With DFT (PBEsol), we obtain for Ti₃Pt₂Ga in P4/mmm an electrical resistivity at 300 K of 27 μΩ-cm.
With DFT (PBEsol), we obtain for ordered TiNiGe₀.₅Si₀.₅ in P4mm (remark: doubtful) an electrical resistivity at 300 K of 38 μΩ-cm.
With DFT (PBEsol), we obtain for Mg₂La₃Ga in Cmmm an electrical resistivity at 300 K of 126 μΩ-cm.
With DFT (PBEsol), we obtain for Ge3C in R3m (-2.25% uniaxial strain along [11-20]) an electrical resistivity at 300 K of 52 μΩ-cm.
With DFT (r2SCAN), we obtain for TiMo3 in Fm-3m an electrical resistivity at 300 K of 9 μΩ-cm.
Calculations on AlRh in Cmmm with DFT (PBEsol) yield an electrical resistivity at 300 K of 4 μΩ-cm.
With DFT (PBEsol), we obtain for SrZn₂ in Cmmm (remark: doubtful: the cell's symmetry or starting geometry may have kept it from a lower structure) an electrical resistivity at 300 K of 18 μΩ-cm.
With DFT (r2SCAN), we obtain for TiNbSiC in P3̄m1 an electrical resistivity at 300 K of 22 μΩ-cm.
Calculations on NiCuZnAl in P4mm (lattice parameters set to PdCuZnAl values) with DFT (PBEsol) yield an electrical resistivity at 300 K of 9 μΩ-cm.
With DFT (r2SCAN), we obtain for Hf₂Se in P6₃/mmc an electrical resistivity at 300 K of 63 μΩ-cm.
Calculations on YNi₂Zn in P6₃/mmc with DFT (r2SCAN) yield an electrical resistivity at 300 K of 18 μΩ-cm.
With DFT (r2SCAN), we obtain for Sr₂NiSi₃ in Pmm2 an electrical resistivity at 300 K of 30 μΩ-cm.
Calculations on Sc₄As₃Se in Cmmm with DFT (PBEsol) yield an electrical resistivity at 300 K of 16 μΩ-cm.
Calculations on Ta2NbIn in P4/mmm with DFT (r2SCAN) yield an electrical resistivity at 300 K of 29 μΩ-cm.
With DFT (PBEsol), we obtain for Ni₂CuSn in I4/mmm an electrical resistivity at 300 K of 7 μΩ-cm.
Calculations on BaNi₃Li₂ in P6/mmm with DFT (PBEsol) yield an electrical resistivity at 300 K of 29 μΩ-cm.
With DFT (PBEsol), we obtain for Au₂Sn in I4/mmm an electrical resistivity at 300 K of 12 μΩ-cm.
With DFT (r2SCAN), we obtain for NbB₄ in P6₃/mmc an electrical resistivity at 300 K of 17 μΩ-cm.
Calculations on MnP-type WP in Pnma (-2% uniaxial strain along [100]) with DFT (PBEsol) yield an electrical resistivity at 300 K of 37 μΩ-cm. In the lab, unstrained WP (orthorhombic MnP-type (B31), Pnma) shows a resistivity of 40 μΩ cm (single crystal, 295 K, four-probe resistivity).
Calculations on Zr4RuPd in P4/mmm with DFT (r2SCAN) yield an electrical resistivity at 300 K of 33 μΩ-cm.
Calculations on CuAlTe₂ in R3̄m with DFT (PBEsol) yield an electrical resistivity at 300 K of 45 μΩ-cm.
With DFT (r2SCAN), we obtain for ZrRuCoP2 in I-4m2 an electrical resistivity at 300 K of 31 μΩ-cm.
With DFT (PBEsol), we obtain for SrGa₃Si in I4mm (lattice parameters set to SrAl₃Si values) an electrical resistivity at 300 K of 23 μΩ-cm.
With DFT (r2SCAN), we obtain for Ni₅InTe in P4/mmm an electrical resistivity at 300 K of 21 μΩ-cm.